DFT results

According to GAM, AuCdSn in F4̄3m (on the lattice of AgAuSn) has a theoretical VBM–CBM gap of 0.00 eV.

According to r²SCAN+rVV10, tungsten dioxydifluoride (WO₂F₂) in Cmcm has a lowest ω_opt(Γ) (< 0 if imaginary) of 55.50 cm-1.

According to DFT (r2SCAN), BeMgS₄Zn₂ in P4̄2m (-1.5% biaxial strain in the (100) plane) has a static ε_r of 7.8.

According to DFT-LDA, S₃SeSr₄ in Pm3̄m has a K_0 of 56 GPa.

According to DFT (r2SCAN), A15 AuTa₃ has a volume of 17.7 Å³ per atom. In experiments on it, the volume is 17.78 Å³/atom (diffraction).

According to DFT (r2SCAN), Au₂CaMgSn in I4̄m2 (on the lattice of SrMgAu2Sn) has a lowest ω_opt(Γ) (< 0 if imaginary) of 43.39 cm-1.

According to r²SCAN+D3(BJ)-ATM, Na2YBiSe4 in P2/m has a volume of 25.8 Å³ per atom.

According to optB86b-vdW, BaPt in P6₃/mmc (remark: doubtful: it includes the strain energy of another functional's geometry) has a ΔH_f of -0.82 eV per atom.